Computed values

With DFT-r2SCAN, we obtain for monoclinic HfWSe4 (P2/m, #10) (+1.5% biaxial strain in the (001) plane) a computed band gap of 0.00 eV.

With PET-OMat-S (machine-learned potential), we obtain for cubic manganese fluorotitanate (Fm-3m, #225) (-0.5% biaxial strain in the (111) plane) an energy relative to the unstrained cell of -0.001 meV/atom and a mean in-plane stress, positive in tension of -0.268 GPa.

Calculations on C6H10O3 (P32) (at 2 GPa) with SCAN+rVV10 yield a volume of 7.3 Å³ per atom. In the lab, C6H10O3 (P32) at ambient pressure shows a volume of 8.81 Å³/atom (180 K, diffraction).

Calculations on monoclinic Mg2Zn4Se5Te (Cm, #8) (+1% biaxial strain in the (100) plane) with DFT-PBEsol yield a computed smallest direct gap of 0.996 eV.

With WC, we obtain for tetragonal MnPtGa2 (P4/mmm, #123) (remark: not the ground state) an orbital moment of the most magnetic element of 0.038 μB.

With DFT-PBEsol, we obtain for tetragonal Sn3Pb5O8 (I4mm, #107) a volume of 18.8 Å³ per atom.

Calculations on alpha-PbO2 (Pbcn) with DFT-PBEsol yield a volume of 13.7 Å³ per atom. Experiment gives PbO2 (Pbcn) a volume of 13.49 Å³/atom (diffraction).

With DFT-HSE06, we obtain for rhombohedral K2NaYCl6 (R-3, #148) a computed band gap of 6.73 eV.

Calculations on TiNi2Zn (P4/mmm) with PET-OMat-S (machine-learned potential) (remark: without LO-TO splitting) yield a top optical phonon of 290 cm⁻¹.

Calculations on Ba2FeMoO6 (P4/mmm) with DFT-r2SCAN (remark: doubtful) yield an energy of formation of -2.59 eV per atom.

With rVV10, we obtain for rhombohedral carbon (R-3m, #166) (-0.5% uniaxial strain along [0001]) a computed band gap of 0.00 eV. Experiment gives unstrained C (diamond, Fd-3m) a band gap of 5.4 eV (298 K).

With EAM (force field), we obtain for tetragonal TaTiCo2 (P4/mmm, #123) (-3% uniaxial strain along [001]) a volume of 14.1 Å³ per atom.